Computed values

Calculations on Nb4GeC2P (P-6m2) with r²SCAN yield an average volume per atom of 14.0 Å^3/atom.
With r²SCAN, we obtain for La2Fe2O3S2 (I4/mmm) an average volume per atom of 16.2 Å^3/atom.
With r²SCAN+rVV10, we obtain for C14H18ClNO2 (P-1) an average volume per atom of 9.1 Å^3/atom.
With r²SCAN+rVV10, we obtain for Ba4RhI2Cl (P2/m) an average volume per atom of 38.2 Å^3/atom.
Calculations on CsRb2CoCl5 (I4/mcm) with r²SCAN+U+rVV10 yield an average volume per atom of 30.4 Å^3/atom.
With r²SCAN+U, we obtain for KCoRhF6 (No. 149) an average volume per atom of 15.8 Å^3/atom.
With r²SCAN, we obtain for KNaRhF6 (No. 149) an average volume per atom of 16.8 Å^3/atom.
Calculations on La3Cu4Ag2 (No. 12) with r²SCAN yield an average volume per atom of 22.1 Å^3/atom.
With r²SCAN, we obtain for Ti2MnCoPt2Ga2 (No. 115) an average volume per atom of 14.3 Å^3/atom.
With r²SCAN+rVV10, we obtain for C10H6Br2Cl4CuN2 (No. 15) an average volume per atom of 14.7 Å^3/atom.
Calculations on CsAs2S4 (P-1) with r²SCAN+rVV10 yield an average volume per atom of 26.4 Å^3/atom.
Calculations on C12H8FN2O2V (P-1) with r²SCAN+rVV10 yield an average volume per atom of 9.8 Å^3/atom.
With r²SCAN, we obtain for NiPt (No. 187) an average volume per atom of 13.3 Å^3/atom.
With r²SCAN, we obtain for MgF2 (No. 141) an average volume per atom of 12.0 Å^3/atom. As measured, MgF2 (P42/mnm) has a volume of 10.88 Å³/atom (diffraction).
With r²SCAN, we obtain for Zr3InC (Cmcm) an average volume per atom of 19.2 Å^3/atom.
With r²SCAN, we obtain for cubic PdS2 an average volume per atom of 17.4 Å^3/atom. Experimentally, PdS2 (Pbca) has a volume of 18.99 Å³/atom (diffraction).
Calculations on Na2LiPbBr5 (No. 36) with r²SCAN+rVV10 yield an average volume per atom of 29.1 Å^3/atom.
Calculations on Rb2GaSb2 (Pnma) with r²SCAN+rVV10 yield an average volume per atom of 38.1 Å^3/atom. Experimentally, Rb2GaSb2 (Pnma) has a volume of 38.61 Å³/atom (diffraction).
Calculations on Ba2RhPtIn4 (No. 38) with r²SCAN yield an average volume per atom of 26.6 Å^3/atom.
With r²SCAN, we obtain for MgP (No. 136) an average volume per atom of 22.6 Å^3/atom.
With r²SCAN+rVV10, we obtain for KPuH2Br8 (P-1) an average volume per atom of 31.2 Å^3/atom.
With r²SCAN, we obtain for SmFeSb3 (No. 57) an average volume per atom of 24.4 Å^3/atom. In the lab, SmFeSb3 (Pbcm) shows a volume of 23.31 Å³/atom (298 K, diffraction).
Calculations on MgZr2C (No. 194) with r²SCAN yield an average volume per atom of 19.1 Å^3/atom.
With r²SCAN, we obtain for ZrTiC (No. 59) an average volume per atom of 15.3 Å^3/atom.